Simulation summary

Formula	Space group	Case	Theory	Remark	Result	experimental value
NbPd	P4/mmm	-	DFT (r2SCAN)	doubtful: two programs disagree under PBEsol	density of states within about 0.2 eV of the Fermi energy 0.750 states/eV per atom; average Fermi velocity 5.353 10⁵ m/s	-
Rh2Mg2Sn	P-3m1	-	rev-vdW-DF2	-	calculated VBM–CBM gap 0.00 eV	-
LaYO3	R-3	-	AM05	-	mean atomic volume 15.9 A^3/atom	-
YAlC	Cmcm	-	DFT-PBEsol	-	enthalpy of formation -0.45 eV atom⁻¹	-
CrGaBr2F	P4/mmm	antiferromagnetic order between adjacent (001) planes	PBEsol+SOC	-	density of states within about 0.4 eV of the Fermi energy 0.152 states/eV per atom; largest single-site spin moment (m_max) 3.571 μ_B; maximum absolute site-resolved orbital moment m_orb 0.003 μ_B; energy relative to the FM-initialized state -37.13 meV per Cr atom	-
HfCoSi	Pnma	+1.2% (001) biaxial strain	DFT (r2SCAN)	-	mean atomic volume 14.4 A^3/atom	-
BaZnGe2O6	R-3	-	MACE-MPA-0 (machine-learned potential)	without LO-TO splitting	ω_max(Γ) 596 cm⁻¹	-
HfIrIn5	P4/mmm	-	DFT-PBEsol	-	enthalpy of formation -0.15 eV atom⁻¹	-
CsSrP	P4/nmm	-	LDA (VWN)	-	directionally averaged hole effective mass (harmonic mean) 0.954 m_e	-
TaNbPt	Fmmm	-	HSEsol	-	calculated VBM–CBM gap 0.00 eV	-
K2TiBr4I2	C2/m	under 6 GPa	SCAN	doubtful	me* 1.19 m_e	-
La3Au2Pb4	C2/m	-	DFT-PBEsol	-	enthalpy of formation -0.58 eV atom⁻¹	-
FePd4Co4	C2/m	-	DFT-PBEsol	-	mean atomic volume 12.6 A^3/atom	-
InSe	-	sheet	PBE0@PBE	-	EA 3.88 eV	-
PuGe	Pnma	-	DFT-PBEsol	-	density of states within about 0.2 eV of the Fermi energy 2.939 states/eV per atom; spin polarization P close to the Fermi level 86.97 %; largest single-site spin moment (m_max) 5.019 μ_B	-
Mo2STe3	Pm	-	hybrid DFT (HSE06)	-	calculated VBM–CBM gap 0.00 eV	-
BaAu4Bi4	I4/m	on the lattice of CaAu4Bi4	DFT (r2SCAN)	-	density of states within about 0.2 eV of the Fermi energy 0.339 states/eV per atom	-
CdPb3SSe3	Amm2	Pm-ordered	MS2	doubtful: it includes the strain energy of another functional's geometry	energy relative to the ordered Amm2 structure -7.692 meV per atom	-
TiBi2FeO6	R-3	-1.5% (0001) biaxial strain	DFT (r2SCAN)	-	largest single-site spin moment (m_max) 3.648 μ_B; strain energy per atom 5.934 meV per atom; mean in-plane stress σ∥ (positive = tensile) -4.832 GPa	-
ScGaF6	R-3	-	SevenNet-l3i5 (machine-learned potential)	-	softest optical mode frequency at q = 0 (negative if unstable) 78.46 cm⁻¹	-
Hg4P6N12S	I-43m	-	hybrid DFT (HSE06)	-	calculated VBM–CBM gap 3.42 eV	-
CoPtNi2Ge2	P4mm	-	SevenNet-0 (machine-learned potential)	-	softest optical mode frequency at q = 0 (negative if unstable) -52.96 cm⁻¹	-
NpSn3	P4/mmm	-	PET-OMat-S (machine-learned potential)	-	mean atomic volume 25.3 A^3/atom	NpSn3 (Pm-3m): volume 24.77 Å³/atom (diffraction)
CuCo2Al3	I4/mmm	-	DFT (LDA)	-	density of states within about 0.4 eV of the Fermi energy 0.511 states/eV per atom	-